{"compound": "Zn16GaZr18N36", "space_group": "P3m1", "method": "r2SCAN", "magnetic moment [μB/atom]": 0.00}
{"compound": "Ga4BiAs3", "space_group": "P-43m", "system": "(110) surface", "method": "RPBE", "remark": "relaxed again to a volume 9% larger than its try's", "adsorption energy of H by RPBE [eV]": 0.55}
{"compound": "LiTaO2", "space_group": "P6_3/mmc", "method": "HSE06 with spin-orbit coupling", "theoretical band gap [eV]": 2.48}
{"compound": "RuPtGa2", "space_group": "Fm-3m", "method": "r2SCAN", "volume [Å³/atom]": 14.0}
{"compound": "Ca5Ga2", "space_group": "C2/c", "system": "interstitial N", "method": "r2SCAN", "remark": "in a cell of 14 atoms", "binding energy of one added N atom [eV]": 2.11, "volume that one added N atom takes up [Å³]": -14.2}
{"compound": "Sr2NCl", "space_group": "R-3m", "lab value": "volume = 22.81 Å³/atom (diffraction)", "method": "r2SCAN+rVV10", "volume [Å³/atom]": 22.7}
{"compound": "Ti6NbV7S26", "space_group": "P-3", "method": "r2SCAN", "volume [Å³/atom]": 19.1}
{"compound": "MgV10Cu7", "space_group": "Amm2", "system": "(001) face", "method": "RPBE", "remark": "on the MgCu side of (001), C next to Cu, O to Cu and Mg", "energy of CO2's fragments side by side in RPBE [eV]": -0.36}
{"compound": "LiAuSc6I12", "space_group": "R-3", "method": "r2SCAN+rVV10", "magnetic moment [μB/atom]": 0.00}
{"compound": "CsNaLi6Si8O20", "space_group": "Pm", "method": "r2SCAN+rVV10", "volume [Å³/atom]": 13.3}
{"compound": "LiNiF6", "space_group": "R-3", "method": "r2SCAN+U+rVV10", "bulk modulus [GPa]": 44}
{"compound": "Cu6PtO8", "space_group": "Immm", "system": "(112) face", "method": "r2SCAN", "surface energy [J/m2]": 1.20}
{"compound": "SiTeS", "space_group": "P2_1/c", "method": "r2SCAN+rVV10", "shear modulus [GPa]": 11, "Young's modulus [GPa]": 28}
{"compound": "wurtzite MgTe", "space_group": "P63mc", "method": "an optimally tuned hybrid (PBE-based, with a spin-orbit correction)", "theoretical excess of the least direct gap over the band gap, by the optimally tuned hybrid [eV]": 0.00}
{"compound": "Cu2Se", "space_group": "P4_32_12", "lab value": "Cu2Se (F-43m): volume = 16.60 Å³/atom (diffraction)", "method": "r2SCAN", "volume [Å³/atom]": 16.3}
{"compound": "Mg2ZnO3", "space_group": "Immm", "method": "HSEsol", "formation energy [eV/atom]": -2.43}